Computed values

compound & symmetry & system & functional & result & experiment \\
\hline
monoclinic MoMnSm$_{2}$O$_{6}$ & P2$_{1}$/c, monoclinic & - & r2SCAN+U & volume 12.6 Å³ per atom & - \\
LuOCl & Pmmn & - & HSE06+D3 & net moment 0.00 μB per atom & - \\
CsFe2F6 & Fd-3m & - & PBE & volume 16.7 Å³ per atom & CsFe2F6 (Pnma): volume 15.69 Å³/atom (298 K, diffraction) \\
monoclinic RuLi$_{3}$O$_{4}$ & P2/c, monoclinic & - & r2SCAN & density 4.35 g/cm³; energy above competing phases -23 meV/atom; cohesive energy 4.61 eV/atom & - \\
orthorhombic ZrMgSr$_{2}$O$_{5}$ & Ima2, orthorhombic & - & r2SCAN & net moment 0.00 μB per atom & - \\
monoclinic TcNa$_{2}$O$_{3}$ & C2/m, monoclinic & non-spin-polarized & r2SCAN+rVV10 & volume 10.6 Å³ per atom & - \\
Rb2NaCoF6 & Fm-3m & - & r2SCAN+U & calculated band gap 2.48 eV & - \\
orthorhombic TiRb$_{2}$TeSe$_{2}$ & Cmcm, orthorhombic & - & HSEsol & energy of formation -1.30 eV per atom & - \\
trigonal Al$_{2}$Ca$_{5}$As$_{2}$S$_{5}$ & P3m1, trigonal & - & r2SCAN & density 2.89 g/cm³; energy above competing phases 45 meV/atom; cohesive energy 4.61 eV/atom & - \\
dolomite-type BaTi(BO3)2 & R-3 & - & r2SCAN & calculated band gap 2.91 eV & - \\
cubic Tc$_{4}$Cu$_{3}$O$_{12}$ & Im-3, cubic & non-spin-polarized & r2SCAN & volume 10.4 Å³ per atom & - \\
cubic RbCsSe & F-43m, cubic & - & PBE & net moment 0.00 μB per atom & - \\
cubic silver bismuth disulfide & Fd-3m, cubic & - & mBJ & calculated excess of the least direct gap over the band gap in mBJ 0.74 eV & - \\
trigonal U$_{2}$PN$_{2}$ & P-3m1, trigonal & - & r2SCAN & density 10.76 g/cm³; cohesive energy 6.38 eV/atom; states at Fermi level 0.54 per eV per atom & - \\
tetragonal CsHAs$_{2}$O$_{6}$ & I-4, tetragonal & - & r2SCAN & net moment 0.00 μB per atom & - \\
tetragonal copper(I) perrhenate & I-42m, tetragonal & - & r2SCAN & volume 13.9 Å³ per atom & - \\